La3AuZn2 (P4/mmm), (110) surface, 5.3 Å film
functional: r2SCAN+SOC
vacuum work function: 2.80 eV

titanium chromium phosphide TiCrP (P-62m, no. 189)
functional: r²SCAN
calculated density: 5.734 g/cm³
average nearest-neighbour interatomic distance: 2.395 Å
unit cell dimension a: 6.378 Å
c-axis lattice parameter: 3.227 Å
average nearest-neighbor distance around Ti (CN = 11): 2.654 Å
experimental value: a = 6.4, c = 3.29 Å (diffraction)

calcium manganese fluoride CaMnF6 (Fm-3m, no. 225), (001)-oriented surface, d_slab = 12.1 Å
functional: PBEsol+U
E_vac − E_CBM: 5.88 eV

NbVMo2 intermetallic (Fm-3m, no. 225), (110)-oriented surface, d_slab = 4.4 Å
functional: HSE06
remark: doubtful: it includes the strain energy of another functional's geometry
surface energy σ: 2.87 J/m2

LaHBr2 (P6_3/mmc, no. 194)
functional: LDA
calculated bandgap: 3.61 eV

V3Co intermetallic (Pm-3n, no. 223), W at the vanadium position, substitution level 1/24
functional: r2SCAN+rVV10
substitutional energy: 0.52 eV

lithium barium aluminum sulfide LiBa2AlS4 (P2_1/m, no. 11)
functional: PBEsol
polycrystalline transverse sound velocity: 2.380 km/s
Debye temperature (elastic): 274.2 K

PaO2 (protactinium dioxide) (Fm-3m, no. 225), Nb at the Pa position, substitution level 1/8
functional: HSE06
electronic DOS in a window of about ±0.4 eV centered on the Fermi energy: 0.415 states/eV per atom

HfIrAl2 intermetallic (Cmcm, no. 63), Ni at the Ir position, substitution level 1/8
functional: r²SCAN
unit cell dimension a: 4.125 Å
b: 9.578 Å
c-axis lattice parameter: 6.716 Å
average nearest-neighbor distance at the 9-coordinate dopant site: 2.594 Å
change in cell volume per atom: -1.143 %

calcium nickel silver carbide Ca2NiAgC (P4/mmm, no. 123)
functional: TM
enthalpy of formation: -0.07 eV per atom

iron gallium germanide Fe4GaGe3 (R3, no. 146), Si at the Ge position, substitution level 1/12
functional: r²SCAN
electronic DOS in a window of about ±0.4 eV centered on the Fermi energy: 0.565 states/eV per atom
spin polarization near E_F: -37.89 %
net spin magnetisation per cell: 30.23 μ_B
largest atomic spin magnetic moment: 2.219 μ_B

Au3SbBi2 (Cmcm, no. 63)
functional: PBEsol
electronic DOS in a window of about ±0.4 eV centered on the Fermi energy: 0.417 states/eV per atom
G_Hill: 20.41 GPa
aggregate Young's modulus Y (VRH): 57.10 GPa
ν_H: 0.399
aggregate compressional wave velocity V_P: 3.074 km/s
polycrystalline transverse sound velocity: 1.260 km/s

IrAgCu2Al4 intermetallic (P3m1, no. 156), neutral antisite Al on the Cu sublattice (13-fold site), vs. pure elements, 32 atoms/cell
functional: r²SCAN
formation enthalpy: 0.35 eV

titanium niobium nitride Ti3NbN (Pm-3m, no. 221), neutral Nb self-interstitial, supercell of 35 atoms
functional: optB88-vdW
electronic DOS in a window of about ±0.4 eV centered on the Fermi energy: 0.842 states/eV per atom

barium mercury antimonide Ba2HgSb2 (Cmc2_1, no. 36), (100)-oriented surface, d_slab = 4.9 Å
functional: r²SCAN
ionization energy: 2.78 eV

SrYIr4 (F-43m), Ba substituting for Sr, 1 in 4
functional: r2SCAN+D3(BJ)-ATM
electronic DOS in a window of about ±0.4 eV centered on the Fermi energy: 0.725 states/eV per atom

Rh3Cu3Ag intermetallic (Cmcm, no. 63)
functional: r²SCAN
calculated density: 10.77 g/cm³
average nearest-neighbour interatomic distance: 2.603 Å
unit cell dimension a: 3.813 Å
b: 25.75 Å
c-axis lattice parameter: 3.813 Å
average nearest-neighbor distance around Cu (CN = 12): 2.654 Å

Fe2Co4CGe2, slab model of the (101) surface, roughly 12 Å in thickness, corresponding to a {111} face of the cubic parent
functional: PBEsol
remark: doubtful
unit cell dimension a: 5.037 Å
b: 8.831 Å
average nearest-neighbour interatomic distance: 1.982 Å
geometric thickness (center to center of the outermost atoms): 10.65 Å

Mg3RhCu2 intermetallic (P-3m1, no. 164), neutral antisite Mg on the Cu sublattice, vs. pure elements, 36 atoms/cell
functional: PBEsol
formation enthalpy: 0.30 eV

vanadium nickel silicide VNi2Si3 (R3m, no. 160), As at the Si position (site 2 of 3), substitution level 1/12
functional: r²SCAN
unit cell dimension a: 3.782 Å
c-axis lattice parameter: 19.45 Å
average nearest-neighbor distance at the 4-coordinate dopant site: 2.372 Å
change in cell volume per atom: 1.537 %

MgSc2Zn (P4mm), (110) surface, 11.1 Å film
functional: PBEsol
calculated bandgap: 0.00 eV

MgCN2 (magnesium cyanamide) (P6_3/mmc, no. 194), (11-20)-oriented surface, d_slab = 8.1 Å
functional: r²SCAN
surface energy σ: 0.85 J/m2

ordered NbSe0.75S1.25 (Cm, no. 8)
functional: rVV10
enthalpy of formation: -1.01 eV per atom

MgIr2In intermetallic (P4/mmm, no. 123), neutral antisite Ir on the In sublattice, supercell of 32 atoms
functional: v2-sregTM
electronic DOS in a window of about ±0.4 eV centered on the Fermi energy: 0.442 states/eV per atom